DFT results

crystal	space group	case	functional	remark	result	experimental value
TlCaRhI6	P312	-	r2SCAN+D3(BJ)-ATM+SOC	-	cell volume per atom 39.7 Å3/atom	-
MgP2O6	P-31m	at the lattice parameters of MgAs2O6	SevenNet-0 (machine-learned potential)	without LO-TO splitting	highest Γ-point phonon frequency 787 cm-1	-
LuBS3	C2/m	-	DFT-PBEsol	-	polycrystalline shear wave velocity 2.852 km/s; Debye temperature from elastic constants 368.1 K	-
NaLiCdO2	C2/m	+0.75% biaxial strain in the (001) plane	hybrid DFT (HSE06)	-	unit cell dimension a 11.66 angstrom; lattice constant b 3.419 angstrom; lattice constant c 6.673 angstrom; D_calc 4.403 g/cm3; average distance from each atom to its closest neighbor 2.057 angstrom; shortest Cd–neighbor distance in the first coordination shell 2.119 angstrom	-
Sn2Ni5Ru	I4/mmm	-	DFT (LDA)	-	computed energy gap 0.00 eV	-
AuAg2LiNa2C6	C2	-	HISS	-	computed energy gap 3.52 eV	-
antiperovskite Sc3CSn	-	-	DFT-PBEsol	-	max. Γ phonon freq. (computed cell) 533.0 cm-1; ν_H 0.184; aggregate compressional wave velocity V_P 6.801 km/s; polycrystalline shear wave velocity 4.233 km/s; Debye temperature from elastic constants 529.7 K	-
CrB4	Immm	-1.6% biaxial strain in the (001) plane	PET-OMAD-S (machine-learned potential)	-	lowest ω_opt(Γ) (< 0 if imaginary) 464.6 cm-1	-
VW2Al3	P4/mmm	at the lattice parameters of Ta3W2V	SevenNet-0 (machine-learned potential)	-	lowest ω_opt(Γ) (< 0 if imaginary) 46.52 cm-1	-
CeFeGe3	I4mm	at 5 GPa	DFT-PBEsol	doubtful: the average over energy may be far from the value at the Fermi level itself, and can even change the other way	average DOS within approximately ±0.2 eV of the Fermi level 0.963 states/eV per atom	-
In2SeS	P2/m	-	DFT (r2SCAN)	-	hole eff. mass (directional harmonic avg.) 0.524 m_0	-
CaLa2Zn	P4mm	-	PET-MAD-S 1.6 (machine-learned potential)	-	formation enthalpy -0.12 eV per atom	-
Al2ZnW	I-4m2	at 5 gigapascals	rMS-RPBEl	-	cell volume per atom 14.2 Å3/atom	-
AlGa3O4F4	P3m1	-	HSE06+D3(BJ)	-	K_0 175 GPa	-
TlRu2Sc3	P4/mmm	-	PET-OMAD-S (machine-learned potential)	-	Voigt–Reuss–Hill shear modulus 50.14 GPa; Young's modulus E in the Hill approximation 129.4 GPa; C11 218.3 GPa; C12 56.74 GPa; C13 74.48 GPa; C33 114.8 GPa	-
MoLa6S12	R-3	-	DFT-PBEsol	-	Debye temperature from elastic constants 256.6 K	-
Pt5W	P-62m	at 6 gigapascals	DFT (LDA)	-	average DOS within approximately ±0.2 eV of the Fermi level 1.034 states/eV per atom	-
YNiB2	Amm2	-	DFT (LDA)	doubtful: it includes the strain energy of another functional's geometry	formation enthalpy -0.33 eV per atom	-
CdCsSb	P63/mmc	-	TM	-	cell volume per atom 39.1 Å3/atom	-
Zr3N2O3	Cmcm	-	DFT (r2SCAN)	-	unit cell dimension a 4.048 angstrom; lattice constant b 10.64 angstrom; lattice constant c 10.65 angstrom; D_calc 5.064 g/cm3; average distance from each atom to its closest neighbor 2.105 angstrom	-
NbCoNiAl	F-43m	at 6 GPa	DFT-PBEsol	-	magnetic moment per atom 0.17 Bohr magnetons per atom	-
ZnTe	R3m	-	DFT (r2SCAN)	-	lowest ω_opt(Γ) (< 0 if imaginary) 35.62 cm-1; mean electronic dielectric constant ε_∞ 7.749; zero-frequency electronic refractive index (directional average) 2.784	ZnTe (F-43m): electronic permittivity = 7.3 (optical dielectric constant); ZnTe (cubic, F-43m): refractive index = 2.7 (at 10600 nm)
Al2CuZnLi4	Cmmm	-	DFT-PBEsol	-	lowest ω_opt(Γ) (< 0 if imaginary) 44.32 cm-1	-
gamma-CuTi	P4/nmm	+2.4% (100) biaxial strain	DFT (r2SCAN)	-	lowest ω_opt(Γ) (< 0 if imaginary) 173.6 cm-1	-
VTi2ZrN4	R3m	-	DFT-PBEsol	-	cell volume per atom 9.7 Å3/atom	-
2H-NbS2	P63/mmc	-	r2SCAN+D3(BJ)	-	unit cell dimension a 3.333 angstrom; lattice constant c 11.95 angstrom; D_calc 4.535 g/cm3; average distance from each atom to its closest neighbor 2.472 angstrom; shortest Nb–neighbor distance in the first coordination shell 2.472 angstrom; distance from niobium to the furthest atom in its first coordination sphere 2.472 angstrom	a = 3.31, c = 11.89 Å (2H, diffraction), density = 4.41 g/cm³ (hexagonal)
SnInTlHgBr4	Cm	-	HSEsol	-	computed energy gap 1.47 eV	-
Sn2RuCo3Mn2	Fmmm	-	DFT (r2SCAN)	-	avg. distance from Ru to its 14 NNs 2.800 angstrom	-
In2Co	P4/mmm	-	SevenNet-0 (machine-learned potential)	-	formation enthalpy 0.00 eV per atom	-
RuNiIr	I4mm	on the lattice of RuNiCu	DFT (r2SCAN)	-	ρ_ab (phonon-limited, 300 K) 7.724 micro-ohm cm; c-axis electron-phonon resistivity at 300 K 9.973 micro-ohm cm; total EPC strength λ 0.410; mean free path of electrons at 300 K 5.849 nm	-
FeRuTiSc	F-43m	-	DFT-PBEsol	-	magnetic moment per atom 0.04 Bohr magnetons per atom	-
TiV2	I4/mmm	-	DFT (r2SCAN)	-	product of resistivity and electron mean free path in the ab plane 5.475 10⁻¹⁶ Ω m²; product of resistivity and electron mean free path along the c direction 9.739 10⁻¹⁶ Ω m²	-